Na4GeSe4·14H2O (C2): calculated and measured properties

Volume. Calculations give 10.41 Å³/atom with r2SCAN+rVV10. In the lab it is 10.98 Å³/atom (diffraction).